Computed values

crystal, symmetry, system, theory, remark, result, experimental value
C5FeSe5, C2/c, -1% biaxial strain in the (100) plane, HSE06, -, electron band mass 3.12 m_0, -
Bi4InSe7, "P-3m1, #164", -, r2SCAN+SOC, doubtful: it includes the strain energy of another functional's geometry, E_form -0.35 eV atom⁻¹, -
UFe2Ge2, I4/mmm, -, PBEsol, -, a 3.986 Å; c lattice constant 9.470 Å; density 10.92 g/cm^3; avg. NN distance rNN 2.453 Å; shortest center-to-vertex distance in the Fe coordination polyhedron 2.297 Å; maximum first-shell bond length around iron 2.297 Å, "a = 4.024, c = 9.964 Å (ThCr2Si2 type)"
AuCoLa2Mg, "P4/mmm, #123", -, MACE-MPA-0 (machine-learned potential), -, C44 10.70 GPa; Poisson's ratio νH in the Hill approximation 0.347; vL (polycrystal) 2.989 km/s; transverse sound velocity vt of the polycrystalline aggregate 1.447 km/s; Debye temperature derived from elastic moduli 162.4 K, -
FeSiSm, "P4/nmm, #129", -, PBEsol, -, a 4.014 Å; c lattice constant 6.672 Å; density 7.239 g/cm^3; avg. NN distance rNN 2.513 Å, "a = 4.031, c = 6.82 Å (PbFCl type)"
Br6CsI, "R-3, #148", -, PET-MAD-S 1.6 (machine-learned potential), -, arithmetic mean of the Voigt and Reuss shear moduli 5.12 GPa; Hill-averaged Young's modulus 13.03 GPa; C11 15.18 GPa; C12 5.52 GPa; C13 5.75 GPa; C33 22.84 GPa, -
Ag7Al3, "C2/m, #12", +1.5% [001]/[010] shear strain, PBEsol, doubtful, N(E) within ~0.2 eV of EF 0.238 states/eV per atom, -
GaRe5, "Cmmm, #65", -, MACE-MPA-0 (machine-learned potential), -, bulk modulus K 264 GPa, -
Au4Cd3Sr, "P3m1, #156", -, MS-PBEl, -, V/N 23.0 Å^3/atom, -
borazine (BH2N), -, under 1 GPa pressure, rVV10, without LO-TO splitting, highest optical phonon frequency at Γ 3475 cm⁻¹, "BH2N (P43212) at ambient pressure: highest zone-centre phonon 3442 cm⁻¹ (105 K, ATR infrared spectroscopy)"
Mn2CoPt2Fe3, Amm2, -, PET-OMat-S (machine-learned potential), -, E_form -0.11 eV atom⁻¹, -
SbSc4Te4, "I4/m, #87", fixed Sc4AsTe4 cell, MVS, -, calculated band gap 0.00 eV, -